When a neutral B interstitial in B20 cobalt monosilicide in P2<sub>1</sub>3 (32-atom simulation cell) is calculated with PBEsol (remark: doubtful), the net spin moment of the cell is 0.386 μB and the largest spin moment on one atom is 0.052 μB.
When the (110) surface of α-CsCl in Pm-3m (17.3 Å film) is calculated with revPBE, the ionization energy is 5.31 eV. Experimentally, CsCl (Pm-3m) has an ionisation energy of 7.71 eV (photoelectric threshold).
We ran PBEsol on the (0001) surface of D019 Ti3Sn in P63/mmc (7.0 Å film) and found that its work function is 4.30 eV.
We ran LDA on CoGeNiSi in P4mm (remark: doubtful) and found that its density of states within about 0.2 eV of the Fermi level is 0.475 states/eV per atom.
We ran PBEsol+D3(BJ) on a sheet of Sn2SiGeSe6S2 and found that its energy of mixing from Sn2SiGeSe8 and Sn2SiGeS8 as such sheets is 4.904 meV/atom.
We ran PET-OMat-S (machine-learned potential) on MnFeNi2 in Pmmm and found that its lowest optical phonon at the zone centre (negative if imaginary) is 144.6 cm⁻¹.
When a sheet of BiBr<sub>2</sub>Cl<sub>2</sub>Li in Cmmm (layer count 1) is calculated with PBE0@PBE, the calculated band gap is 4.60 eV.
When a neutral Si vacancy (next to 3 Ge and 1 Si) in GeSi3 in R3m (28-atom cell) is calculated with r²SCAN (remark: doubtful), the net spin moment of the cell is 0.222 μB and the largest spin moment on one atom is 0.105 μB.
When Ge<sub>3</sub>Si in P-4m2 is calculated with PBEsol, the volume is 22.0 Å³/atom.
We ran revPBE on Zn on the Li site in LiBaF<sub>3</sub> (barium lithium fluoride) in Pm-3m (on 1 of 8 sublattice sites) and found that its calculated widest gap near the Fermi level is 6.631 eV and its calculated gap between filled and empty levels is 0.000 eV. Experimentally, undoped LiBaF3 (Pm-3m) has an optical gap of 10.08 eV (single crystal, VUV absorption edge).
When MoS<sub>6</sub>Sn<sub>2</sub> in R-3 is calculated with MS2 (remark: doubtful: it includes the strain energy of another functional's geometry), the energy of formation is -0.45 eV/atom.
We ran PBEsol on Al<sub>3</sub>As<sub>5</sub>In<sub>2</sub> in Imm2 and found that its density is 4.574 g/cm³, its mean distance to the nearest neighbour is 2.487 Å, its lattice constant a is 4.129 Å, its lattice constant b is 20.67 Å, its lattice constant c is 5.830 Å and its mean distance from In to its 4 nearest neighbours is 2.614 Å.
We ran PET-MAD-S 1.6+D3(BJ) (machine-learned potential) on the (100) surface of Zn5S3SeTe in Imm2 (8.0 Å film) and found that its surface energy is 0.58 J/m2.
We ran revPBE on the (110) surface of zinc-blende CdSe in F-43m (8.8 Å film) and found that its ionization energy is 5.65 eV. Experimentally, CdSe (wurtzite, P63mc) has an ionisation energy of 6.62 eV ((110) face, photothreshold).
When a sheet of Hf<sub>3</sub>Se<sub>8</sub>V in C2/m (number of layers: 2) is calculated with PBE+rVV10L (remark: doubtful), the density of states within about 0.2 eV of the Fermi level is 0.484 states/eV per atom.
We ran LDA on a sheet of NbSe<sub>2</sub> (niobium(IV) selenide) in P6<sub>3</sub>/mmc (layer count 1) and found that its density of states within about 0.2 eV of the Fermi level is 0.894 states/eV per atom.
When the (11-20) surface of TiCrC2 in R-3m (8.8 Å film) is calculated with PBEsol (remark: doubtful), the work function is 4.46 eV.
When RbKCl2 in P4/mmm is calculated with PBE, the calculated widest gap near the Fermi level is 4.755 eV and the calculated gap between filled and empty levels is 4.755 eV.
When a sheet of Mo<sub>2</sub>SeTe<sub>3</sub> in P2<sub>1</sub>/m (number of layers: 2) is calculated with PBEsol, the ionization energy is 4.63 eV.
We ran LDA on the (100) surface of HfNb3Ti2C6 in C2/m (6.6 Å film) (remark: doubtful: it includes the strain energy of another functional's geometry) and found that its surface energy is 1.98 J/m2.
We ran LDA on Ga on the Sn site (next to 3 Ge and 1 Si) in GeSiSn in P3m1 (Ga doping level: 25%) and found that its density of states within about 0.4 eV of the Fermi level is 0.176 states/eV per atom.
We ran EAM (force field) on Mo<sub>3</sub>TaW<sub>2</sub> in Cmm2 and found that its bulk modulus is 267 GPa.
We ran optB88-vdW on Cu<sub>4</sub>Ge<sub>2</sub>Hf<sub>3</sub> in P-62m and found that its density of states within about 0.4 eV of the Fermi level is 0.318 states/eV per atom.
When the cuprite red copper oxide (111) surface (10.0 Å thick film) is calculated with vdW-DF-cx, the electron affinity is 4.51 eV. Experimentally, Cu2O (Pn-3m) has an electron affinity of 3.1 eV (approximate value).
We ran PBE on CaZrO<sub>3</sub> (calcium zirconium trioxide) in P3m1 and found that its energy of formation is -3.24 eV/atom. As measured, CaZrO3 (Pnma) has a formation enthalpy of -1767 kJ/mol (298 K, Kubaschewski's thermochemical tables).
When the (010) facet of Nb<sub>2</sub>O<sub>5</sub> (diniobium pentoxide) in Pmmn (12.9 Å thick film) is calculated with PBE, the ionization energy is 5.77 eV. As measured, Nb2O5 (phase not stated) has an ionisation energy of 7.79 eV.
We ran HSE06@PBE on the HgMgSeTe (11-20) surface in R3m (8.9 Å thick film) and found that its calculated band gap is 2.15 eV.
When a neutral vacant Os site in B2 OsTi (32-atom simulation cell) is calculated with PBEsol, the density of states within about 0.4 eV of the Fermi level is 0.296 states/eV per atom.
We ran LDA on the GeNi<sub>3</sub>PdSi (010) surface in P2<sub>1</sub>/m (3.8 Å thick film) and found that its density of states within about 0.2 eV of the Fermi level is 1.008 states/eV per atom.
We ran PBEsol on a neutral vacant Cl site in vacancy-ordered double perovskite rubidium chloroplatinate (36-atom simulation cell) and found that its net spin moment of the cell is 0.998 μB and its largest spin moment on one atom is 0.469 μB.
When a neutral O vacancy (site 2 of 3) in HfTi3O8 in C222 (36-atom cell, from the pure elements) is calculated with optB88-vdW (remark: doubtful: it includes the strain energy of another functional's geometry), the defect formation energy is 5.51 eV.
When a sheet of BiSbSe<sub>2</sub>Te in R3m (number of layers: 3) is calculated with HSE06, the calculated band gap is 0.32 eV. Measurements on bulk BiSbSe2Te (tetradymite solid solution, R-3m) find a band gap of 0.3 eV (77 K, scanning tunneling spectroscopy).